| compound | space group | case | theory | remark | result | observed |
|---|---|---|---|---|---|---|
| WS2 (tungsten(IV) sulfide) | - | free-standing 2D crystal, biaxial in-plane strain ε = +0.5% | HSE06@PBE | - | theoretical E_g (direct) 2.258 eV | - |
| ordered CrICl0.5Br1.5 | - | free-standing 2D crystal | DFT-PBE | doubtful | ionization potential (IP) 6.22 eV | - |
| TiSiO4 (titanium orthosilicate) | P2 | - | DFT-PBE | - | cell volume per atom 16.7 Å^3/atom | - |
| ordered PtSi0.75Ge0.25 | Pm | biaxially strained by +1.5% in the (001) plane | DFT-PBE | - | cell volume per atom 16.0 Å^3/atom | - |
| CrVO3 | R3c | biaxially strained by +1% in the (0001) plane | PET-OMat-S (machine-learned potential) | - | strain energy per atom 2.171 meV per atom; mean in-plane stress σ_∥ (positive = tensile) 3.298 GPa | - |
| Sr3ZrTi2O9 | Cmmm | - | DFT-r2SCAN | - | m_h* (harmonic average over directions) 1.361 mₑ | - |
| YNbO4 | P21 | - | SevenNet-l3i5 (machine-learned potential) | - | cell volume per atom 12.5 Å^3/atom | YNbO4 (C2/c): volume = 12.22 Å³/atom (diffraction) |
| hexagonal GeSb4Te7 | P-3m1 | +3% biaxial strain in the (0001) plane, other dimensions held | rev-vdW-DF2 | - | strain energy per atom 15.92 meV per atom; mean in-plane stress σ_∥ (positive = tensile) 2.532 GPa | - |
| BaPbHf2O6 | P4/mmm | - | MACE-MPA-0 (machine-learned potential) | - | C44 79.88 GPa; ν_VRH 0.273; v_L (polycrystal) 5.643 km/s; transverse elastic wave velocity in the polycrystal 3.154 km/s; Debye temperature from elastic wave velocities 427.4 K | - |
| ordered Si0.5Ge0.5 | I-4m2 | lattice parameters set to SiSn values | vdW-DF-cx | - | DOS within ~0.2 eV of E_F 0.455 states/eV per atom | - |
| SnCSi14 | P-42m | - | PET-OMat-S (machine-learned potential) | - | frequency of the lowest Γ-point optical mode (negative values denote imaginary frequencies) 84.75 cm^-1 | - |
| trigonal tellurium | P3121 | - | DFT-r2SCAN | - | cell volume per atom 36.2 Å^3/atom | volume = 33.94 Å³/atom (diffraction) |
| InGaSe2 | - | sheet, +0.75% biaxial strain in its plane | DFT-PBEsol | - | strain energy per atom 0.691 meV per atom; average in-plane stress (tensile positive) 0.586 N/m | - |
| ordered Hf0.25Ti0.25Zr0.5O2 | I-42m | - | GW (G0W0@PBE) | - | theoretical bandgap energy 5.34 eV | - |
| MnB2 (manganese diboride) | P6/mmm | at a pressure of 15 GPa | DFT (LDA) | - | total magnetic moment per atom 0.00 μB/atom | MnB2 (AlB2 type, P6/mmm) at ambient pressure: saturation moment per atom = 0.0833 μB (bulk magnetic measurements) |
| BiSbSe3 | - | free-standing 2D crystal, biaxial in-plane strain ε = +2.25% | r2SCAN+D4 | doubtful | electron affinity (EA) 5.32 eV | - |